Calculated properties

ordered Mg0.5Zn0.5S0.75Te0.25 [R3m, #160] was studied in GGA-PBEsol, where its theoretical minimum direct energy gap equals 0.193 eV.

TaIr3Al2 [P4/mmm, #123] was studied in GGA-PBEsol, where its lowest ω_opt(Γ) (< 0 if imaginary) equals 90.91 cm-1.

Within HSE, delafossite AgInO2 [R-3m] (-3% biaxial strain in the (11-20) plane, other dimensions held) is found to have a theoretical band gap of 1.8 eV. As measured, AgInO2 (R-3m) has an optical gap of 2.1 eV (from a Tauc plot, at an unstated temperature, by diffuse reflectance, on a powder).

HfO3 [Cmcm, #63] ((010)-plane biaxial strain: +1%) was studied in r2SCAN+D3(BJ), where its average volume per atom equals 12 Å3/atom.